Calculated properties

Within DFT (LDA), RuBaO₄ (space group #141) (remark: doubtful: it includes the strain energy of another functional's geometry) is found to have an enthalpy of formation of -1.8 eV atom⁻¹. When FeSi (P213) is measured, the formation enthalpy is -19 kcal/mol, or -0.412 eV/atom (298 K). Within TM, FeSi (space group #191) (remark: doubtful: it includes the strain energy of another functional's geometry) is found to have an enthalpy of formation of -0.4 eV atom⁻¹. Within BEEF-vdW, GaInCu₂O₄ (space group #187) is found to have an average volume per atom of 13 Å³/atom. Within DFT-r2SCAN, CdMg₂CaTe₃Se (space group #63) is found to have an average volume per atom of 27 Å³/atom. Within HSE12, Sn₄Cu₂Ag (space group #12) is found to have an average volume per atom of 21 Å³/atom. Cd₂Zr (space group #141) was studied in DFT-r2SCAN, where its density of states within about 0.4 eV of the Fermi energy equals 0.853 states/eV per atom. AlTa₂V₃ (space group #123) (lattice fixed to that of V₃W₂Al) was studied in DFT-HSE06, where its density of states within about 0.2 eV of the Fermi energy equals 0.692 states/eV per atom, its Hill shear modulus equals 52.92 GPa, its Young's modulus E in the Hill approximation equals 147.3 GPa, its C11 equals 304.3 GPa, its C12 equals 229.8 GPa and its C13 equals 161.2 GPa. In experiments on W (Pm-3n), the volume is 16.42 Å³/atom (diffraction). Within MACE-MPA-0 (machine-learned potential), A15 W is found to have an average volume per atom of 16 Å³/atom. Experiment gives CoLiC4O4 (P-43m) at ambient pressure a = 5.542 Å (crystal structure determination). Within DFT-HSE06, CoLiC₄O₄ (space group #215) (at 4 GPa) is found to have a lattice constant a of 5.403 Å, a density of 1.873 g/cm^3, a mean NN distance of 1.279 Å, a shortest Co nearest-neighbour distance of 1.706 Å, a first-shell Co bond distance (max.) of 1.706 Å and a relative change in volume ΔV/V_0 of -9.005 %. Ga₄NPAs₂ (space group #25) was studied in DFT-r2SCAN, where its density equals 5.216 g/cm^3 and its mean NN distance equals 2.275 Å. C₉H₉NO₂ (space group #2) ((001) in-plane biaxial strain of +2.4%, no out-of-plane cell relaxation) was studied in rVV10, where its theoretical lowest direct bandgap equals 2.760 eV. VTa₇C₄ (space group #6) was studied in DFT-r2SCAN, where its avg. NN distance at the V site (3 neighbors) equals 2.066 Å. Within LAK, Rh₂VMg (space group #225) is found to have a magnetic moment of 0.3 μ_B/atom. Measurements on BaO (phase not stated) find an electron mass of 0.59 m_e (600 K, Hall mobility). Within DFT-HSE06, CsCl-type BaO (space group Pm-3m) is found to have a m_e* of 0.45 mₑ. CuCaSrO₂F₂ (space group #63) was studied in r2SCAN+rVV10, where its density of states within about 0.4 eV of the Fermi energy equals 0.102 states/eV per atom. In experiments on Ni2B (tetragonal, I4/mcm), the formation enthalpy is -63.8 kJ/mol (298 K). Within SCAN, Ni2B (space group P63/mmc) (remark: doubtful: it includes the strain energy of another functional's geometry) is found to have an enthalpy of formation of -0.1 eV atom⁻¹.